Computed values

Within MS1, MnSr₂O₂Cl₂ in I4/mmm (+1.6% strain along the [001] axis, no transverse cell relaxation) is found to have a net moment of 0.71 μB per atom.
Within DFT (LDA), L10 iron platinum in P4/mmm is found to have a net moment of 1.54 μB per atom. When it is measured, the net moment is 1.7 μB/atom.
L12 Pt₃Cr in Pm3̄m (+1.5% (001) biaxial strain) was studied in WC, where its net moment equals 0.66 μB per atom. When unstrained Pt3Cr (Cu3Au type, Pm-3m) is measured, the saturation moment per atom is 0.545 μB (0 K, ordered state).
NiCs₂Br₅ in I4mm was studied in DFT-PBEsol, where its net moment equals 0.12 μB per atom.
MnPdLaGe₂ in I4̄m2 (at a pressure of 20 GPa) was studied in PBEsol+SOC, where its net moment equals 0.62 μB per atom.
FeNi2Te3 in R-3c was studied in DFT-r2SCAN, where its net moment equals 0.39 μB per atom.
PdCo₄Fe in P2/m was studied in optB88-vdW, where its net moment equals 1.61 μB per atom.
Within rev-vdW-DF2, LaMn2SbAs in Cmcm is found to have a net moment of 0.76 μB per atom.
Within rev-vdW-DF2+SOC, Heusler Co₂MnGe (under uniaxial strain of -0.8% in the [111] direction) is found to have a net moment of 1.25 μB per atom. Measurements on unstrained Co2MnGe (Fm-3m) find a saturation moment per atom of 1.25 μB (polycrystal, 4.2 K, magnetisation at 70 kOe).
Within DFT-HSE06, MgCd2Nd in Fm-3m (remark: doubtful: the run may have ended in a false, metastable or unconverged electronic or spin state) is found to have a net moment of 0.97 μB per atom.
MnSi₂ (manganese disilicide) in P4/mmm was studied in OFR2, where its net moment equals 0.23 μB per atom.
CeSH in P63/mmc was studied in WC, where its net moment equals 0.32 μB per atom.